DFT results

When the neutral Ge vacancy in Ti6GeSi2 in #157 (54-atom host supercell, chemical potentials taken from the elemental phases) is calculated with r2SCAN+SOC, the defect formation enthalpy ΔHf is 2.8 eV.

When a neutral I-on-Yb antisite in YbBi2O4I in #123 (32-atom host supercell, chemical potentials taken from the elemental phases) is calculated with DFT-r2SCAN (remark: doubtful), the defect formation enthalpy ΔHf is 10.2 eV.

When ordered InP0.125As0.875 in #38 is calculated with evGW0@r2SCAN, the computed width of the largest electronic gap close to EF is 0.265 eV and the computed ε(lowest unoccupied) − ε(highest occupied) is 0.265 eV.

When Sc2IrAg in #123 is calculated with mBEEF, the density of electronic states g(E) within roughly 0.4 eV on either side of the Fermi level is 0.569 states/eV per atom.

When CaV2B6 in #71 is calculated with DFT-r2SCAN, the E_form is -0.6 eV per atom.

When ZrNb2Mo2 in #63 is calculated with DFT-HSE06, the computed energy gap is 0.0 eV.

When a SrTeF6(1 0 0) slab in #12 (8.9 Å slab) is calculated with DFT (LDA) (remark: doubtful: it includes the strain energy of another functional's geometry), the E_surf is 0.4 J m⁻².

We ran vdW-DF3-opt2 on an IrPt(1 0 0) slab in #129 (9.6 Å slab) and found that its density of electronic states g(E) within roughly 0.2 eV on either side of the Fermi level is 1.465 states/eV per atom.

When the (100) surface of Nb4W5 in I4/mmm (19.2 Å film) is calculated with HISS, the workfunction is 3.8 eV.

When a neutral Ga-on-I antisite (2-fold site) in GaI2 in #12 (supercell size: 24 atoms) is calculated with HSE06+D3(BJ), the computed width of the largest electronic gap close to EF is 1.130 eV and the computed ε(lowest unoccupied) − ε(highest occupied) is 1.130 eV.

Experimentally, undoped PbSe0.5Te0.5 (alloy, Fm-3m) has a band gap of 0.3 eV (300 K, optical gap). We ran MGGAC on P at the Se position in ordered PbSe0.5Te0.5 in #160 (1 out of 7) and found that its computed width of the largest electronic gap close to EF is 0.869 eV and its computed ε(lowest unoccupied) − ε(highest occupied) is 0.000 eV.

When a neutral P vacancy (site 3 of 4) in P in Amm2 (24-atom cell, from the pure elements) is calculated with r2SCAN+rVV10, the defect formation enthalpy ΔHf is 1.9 eV.

We ran PBEsol+SOC on the neutral Ce vacancy in Ba2CePtO6 in #225 (supercell size: 40 atoms) (remark: doubtful: the moment doesn't fit the electron count, so bands are partly filled on this k-mesh) and found that its net spin magnetic moment per cell is 2.64 μB, its maximum site-projected spin moment is 0.323 μB and its largest magnitude of the atomic orbital moment μL is 0.225 μB.

When a neutral Te vacancy in YAsTe in P4/nmm (48-atom cell, from the pure elements) is calculated with vdW-DF3-opt2 (remark: doubtful: it includes the strain energy of another functional's geometry), the defect formation enthalpy ΔHf is 1.8 eV.

When the (010) surface of KLiBr2 in Cmcm (7.2 Å film) is calculated with DFT-r2SCAN, the EA is 2.2 eV.

When the (010) surface of Ti2Pd3 in Cmcm (9.4 Å film) is calculated with DFT-r2SCAN (remark: doubtful), the E_surf is 1.7 J m⁻².

When a LaPbO2Cl(0 1 0) slab in #11 (8.2 Å slab) is calculated with WC, the computed energy gap is 3.1 eV.

When Ge at the Bi position in ScTl2BiS4 in #10 (1 out of 4) is calculated with DFT-r2SCAN, the computed width of the largest electronic gap close to EF is 0.496 eV and the computed ε(lowest unoccupied) − ε(highest occupied) is 0.000 eV.

When Ag at the Rh position in RhCu2 in #164 (1 out of 9) is calculated with r2SCAN+rVV10, the density of electronic states g(E) within roughly 0.4 eV on either side of the Fermi level is 0.660 states/eV per atom.

We ran DFT-HSE06 on a HfMoO4(1 0 0) slab in #65 (10.0 Å slab) and found that its workfunction is 5.2 eV.

When a ScGaO3(0 0 1) slab in #15 (7.9 Å slab) is calculated with DFT-HSE06, the mean nearest-neighbor separation is 1.838 Å, the film thickness (nucleus to nucleus) is 6.589 Å and the minimum nearest-neighbour distance is 1.758 Å.

When a CoPSe(0 0 1) slab in #198 (5.5 Å slab) is calculated with r2SCAN+rVV10, the E_surf is 0.8 J m⁻².

We ran DFT-PBEsol on a MgNiIn(0 1 0) slab in #62 (8.6 Å slab) and found that its density of electronic states g(E) within roughly 0.2 eV on either side of the Fermi level is 0.536 states/eV per atom.

We ran DFT-PBEsol on Pb3Sn2Se4Te in #8 and found that its computed ε(lowest unoccupied) − ε(highest occupied) is 0.033 eV.